Calculated properties

## Cd5ZnSTe5 (#25)
DFT-PBEsol results
formation energy: -0.41 eV atom⁻¹

## Zn5HgSSe5 (R3), on the lattice of Cd5HgSSe5
M05-2X results
calculated direct band gap: 3.650 eV

## Sr2MgNbO6 (#12), (001) plane strained biaxially by +1.5%
PET-OMat-S (machine-learned potential) results
energy difference ΔE with respect to the unstrained lattice: 3.710 meV atom⁻¹
half-trace of the in-plane stress tensor (compression negative): 2.952 GPa

## C4N5S3 (#2), +2% strain along [010], no Poisson relaxation
r2SCAN+D4 results
N(E) within ~0.4 eV of E_F: 0.183 states/eV per atom
energy difference ΔE with respect to the unstrained lattice: 0.715 meV atom⁻¹
uniaxial normal stress (compression negative): 0.802 GPa

## burnt lime (#221)
AM05 results
hole effective mass (harmonic mean over directions): 0.704 m0

## Zr3Co3Zn2Hg (Amm2), Amm2 order with 33% unlike pairs
DFT-r2SCAN results
a-axis lattice constant: 3.339 Å
b: 12.33 Å
unit-cell parameter c: 7.012 Å
density ρ: 8.995 g cm⁻³
nearest-neighbor distance averaged over all atoms: 2.542 Å

## Sr2Mg2ZnHg3Si4 (#1)
DFT-PBEsol results
formation energy: -0.24 eV atom⁻¹

## Nb4Mo2C3 (#156)
DFT-PBEsol results
mean atomic volume: 13.3 Å³ per atom

## PbCd4Se5 (#44), -4.5% strain applied along the [001] axis
PET-MAD-S 1.6+D3(BJ) (machine-learned potential) results
mean atomic volume: 30.0 Å³ per atom

## RbAgC2 (P4/mmm)
DFT-PBEsol results
formation energy: 0.44 eV atom⁻¹

## ReMoTe4, ultrathin sheet
rSCAN results
N(E) within ~0.2 eV of E_F: 0.315 states/eV per atom

## orthopyroxene magnesium metagermanate
DFT-HSE06 results
calculated direct band gap: 5.030 eV
hole effective mass (harmonic mean over directions): 6.300 m0
measured: optical gap = 5.68 eV (polycrystal, 295 K, diffuse reflectance)

## V2InN (P63/mmc)
DFT-HSE06 results
N(E) within ~0.2 eV of E_F: 0.520 states/eV per atom

## TaTi2SiC4 (P3m1), -3% biaxial strain in the (10-10) plane
HISS results
calculated band gap: 0.00 eV

## Zn2Hg3S2Te3 (Cm)
DFT-HSE06 results
calculated direct band gap: 0.290 eV

## chalcopyrite copper aluminium ditelluride, +0.8% strain applied along the [100] axis
PET-OMat-S (machine-learned potential) results
energy difference ΔE with respect to the unstrained lattice: 0.200 meV atom⁻¹
uniaxial normal stress (compression negative): 0.294 GPa

## Co3CuAl2 (#156), at a pressure of 4.5 GPa
GAM results
net magnetization: 0.79 Bohr magnetons per atom

## Pb2Cd3SnS6 (P3m1)
PET-OMat-S (machine-learned potential) results
formation energy: -0.49 eV atom⁻¹

## Hf3Si3N8 (#5), (001) plane strained biaxially by -0.5%
DFT-r2SCAN results
a-axis lattice constant: 9.221 Å
b: 7.300 Å
unit-cell parameter c: 6.589 Å
density ρ: 7.539 g cm⁻³
nearest-neighbor distance averaged over all atoms: 1.790 Å
min. Si–1NN distance: 1.693 Å

## V7Cr (#139)
DFT-HSE06 results
calculated band gap: 0.00 eV

## CaTiGe2O7 (#5), (001) plane strained biaxially by +1%
DFT-HSE06 results
longest O–X distance (X = first-shell neighbor): 1.939 Å
strain along the (001) plane normal: -0.986 %

## Zn2Si2PSb2As (#5), (001) plane strained biaxially by +1.5%
DFT-PBEsol results
remark: doubtful: the gap is so narrow that the bands may be inverted
hole effective mass (harmonic mean over directions): 0.091 m0

## CuHg2AlTe4 (Pmn21), -3% uniaxial strain along [100]
DFT-r2SCAN results
a-axis lattice constant: 8.562 Å
b: 7.814 Å
unit-cell parameter c: 7.363 Å
density ρ: 6.756 g cm⁻³
nearest-neighbor distance averaged over all atoms: 2.647 Å
min. Al–1NN distance: 2.631 Å

## FeGa2Al6 (P-62m), spins parallel
LDA (VWN) results
net magnetization: 0.03 Bohr magnetons per atom